Calculated properties

compound & space group & system & functional & remark & calculated E$_{g}$ (direct) [eV] & experiment \\
\hline
trigonal Mg$_{6}$S$_{4}$SeTe & P3m1, #156 & - & DFT (r2SCAN) & - & 1.790 & - \\
WMo3S4Se4 & P3m1 & - & HSE06@PBE & - & 1.846 & - \\
tetragonal Be$_{3}$MgO$_{4}$ (beryllium magnesium oxide) & I$\bar{4}$2m, #121 & - & HSE06@PBE & - & 7.466 & - \\
trigonal ordered CdSe$_{0.5}$Te$_{0.5}$ & P3m1, #156 & +2.25% biaxial strain in the (0001) plane & HSE06@PBE & - & 0.864 & - \\
α-trigermanium tetranitride & - & -2.4% biaxial strain in the (0001) plane, other dimensions held & HSE06@PBE & - & 4.349 & - \\
rhombohedral BiAlO$_{3}$ (bismuth aluminum oxide) & R3m, #160 & +3% biaxial strain in the (0001) plane & PBE0@PBE & - & 4.888 & - \\
trigonal Zn$_{6}$SeS$_{2}$Te$_{3}$ & P31m, #157 & - & DFT-PBEsol & - & 0.324 & - \\
tetragonal scandium orthoniobate & P$\bar{4}$m2, #115 & - & LAK & - & 2.613 & ScNbO4 (monoclinic wolframite-type, P2/c): band gap 4.8 eV (powder, UV-vis diffuse reflectance) \\
ZnS & P63mc & +1% biaxial strain in the (0001) plane & DFT-PBEsol & - & 1.988 & unstrained ZnS (sphalerite, F-43m): band gap 3.6 eV \\
monoclinic WCr$_{3}$O$_{12}$ (tungsten chromium oxide) & Pm, #6 & on the lattice of WMo3O12 & hybrid DFT (HSE06) & doubtful & 2.154 & - \\
monoclinic ordered Sn$_{0.5}$Si$_{0.5}$O$_{2}$ & P2, #3 & at 4.5 GPa & HSE06@PBE & - & 4.016 & - \\
tetragonal BaSr$_{2}$Ti$_{3}$O$_{9}$ (barium strontium titanium oxide) & P4/mmm, #123 & +1.6% biaxial strain in the (001) plane, other dimensions held & HSE03 & - & 3.108 & - \\
trigonal Sn$_{2}$HfS$_{6}$ (tin hafnium sulfide) & P$\bar{3}$m1, #164 & -1% biaxial strain in the (0001) plane & HSE06@PBE & - & 2.556 & - \\
cubic perovskite lead(II) zirconate & - & started as Pm-3m & r²SCAN+rVV10 & - & 2.845 & - \\
tetragonal ordered Cd$_{0.5}$Zn$_{0.5}$Te & P$\bar{4}$m2, #115 & - & TASK & - & 2.254 & - \\
tetragonal Cd$_{5}$S$_{2}$Se$_{2}$Te & I$\bar{4}$m2, #119 & +1.5% biaxial strain in the (100) plane, other dimensions held & DFT (LDA) & - & 0.150 & - \\
monoclinic Ca$_{2}$HfTeO$_{6}$ & C2/m, #12 & - & DFT-PBE & - & 2.335 & - \\
antifluorite dirubidium selenide & Fm$\bar{3}$m, #225 & at 1 GPa & HSE06@PBE & - & 3.137 & - \\
monoclinic HfZrGe$_{2}$O$_{8}$ & Pm, #6 & - & DFT (r2SCAN) & - & 4.620 & - \\
rocksalt sodium fluoride & Fm$\bar{3}$m, #225 & - & PBE0@PBE & - & 9.025 & band gap 11.5 eV (approximate value) \\
tetragonal Ge$_{3}$HfSn$_{2}$O$_{9}$ & P4mm, #99 & on the lattice of Ge3HfTi2O9 & DFT-PBE & - & 2.477 & - \\
PbSeO3 & - & sheet, +3% biaxial strain in its plane & DFT-PBEsol & - & 3.689 & - \\
zincblende Si$_{0.5}$Ge$_{0.5}$ & - & +1.5% biaxial strain in the (001) plane & hybrid DFT (HSE06) & - & 1.843 & - \\
tetragonal InGaO$_{3}$ (indium gallium oxide) & I4/mcm, #140 & at 9 GPa & HSE06@PBE & - & 1.796 & InGaO3 (β-Ga2O3 type, C2/m) at ambient pressure: band gap 3.3 eV (approximate) \\